We ran r2SCAN meta-GGA on InCuGa2O4 in P-6m2, hexagonal (strained +1.12% in shear between [0001] and [11-20]) and found that its energy difference ΔE with respect to the unstrained lattice is 0.192 meV/atom and its shear stress σs is 0.468 GPa.
As measured, unstrained SiO2 (C2221) has a volume of 15.08 Å³/atom (diffraction). We ran Vashishta (force field) on orthorhombic tridymite (SiO2) in C2221, orthorhombic (ε_biax = -0.75% in the (001) plane) and found that its average volume per atom is 14 A^3/atom.